DFT results

According to SevenNet-l3i5 (machine-learned potential), CuFeV2O7 (C2) has a volume per atom of 12.3 Å3/atom.

At the SevenNet-0 (machine-learned potential) level, Sr2ZrRuO6 (P4/mmm) (remark: not the ground state) shows a volume per atom of 13.8 Å3/atom.

At the GGA-PBEsol level, Bi2CrIrO6 (P4mm) shows a volume per atom of 12.3 Å3/atom.

According to GGA-PBE, δ-tantalum(III) nitride has a volume per atom of 10.8 Å3/atom. Experiment gives TaN (P6/mmm) a volume of 11.31 Å³/atom (diffraction).

According to GGA-PBE, TiVO4 (P21/m) ((100)-plane biaxial strain: -1.5%) has a volume per atom of 16.2 Å3/atom.

At the RPBE level, NiCu (Amm2) shows a volume per atom of 11.7 Å3/atom.

At the PET-MAD-S 1.6 (machine-learned potential) level, tetragonal lead(II) titanate (-0.5% uniaxial strain parallel to [001]) shows a volume per atom of 13.0 Å3/atom. In experiments on unstrained PbTiO3 (P4mm), the volume is 12.63 Å³/atom (diffraction).

At the MACE-MPA-0+D3(BJ) (machine-learned potential) level, brookite titanium(IV) oxide ((010)-plane biaxial strain: +1.6%) shows a volume per atom of 11.0 Å3/atom. When unstrained TiO2 (Pbca) is measured, the volume is 10.72 Å³/atom (diffraction).

According to GGA-PBEsol, manganese diboride (P6/mmm) (remark: not the ground state) has a volume per atom of 7.3 Å3/atom. Experiment gives it a volume of 7.92 Å³/atom (diffraction).

According to DFT-LDA, diboron trioxide-I has a volume per atom of 8.5 Å3/atom. As measured, it has a volume of 9.05 Å³/atom (diffraction).

At the GGA-PBE level, ZnSb2TiS6 (R3) shows a volume per atom of 22.3 Å3/atom.

At the MACE-MPA-0 (machine-learned potential) level, TiSn3S6Se2 (Cm) shows a volume per atom of 23.9 Å3/atom.

At the AM05 level, CdCuS2 (P3m1) shows a volume per atom of 20.8 Å3/atom.

At the PET-OMat-S (machine-learned potential) level, IrNiGe2 (Pmn21) ((001)-plane biaxial strain: +0.5%) shows a volume per atom of 15.1 Å3/atom.

According to GGA-PBEsol, Ag3Pd3AuSb (Pmmm) has a volume per atom of 16.3 Å3/atom.

According to r²SCAN, ordered Mo0.5W0.5S2 (P21/c) (5 GPa) (remark: doubtful) has a volume per atom of 17.1 Å3/atom.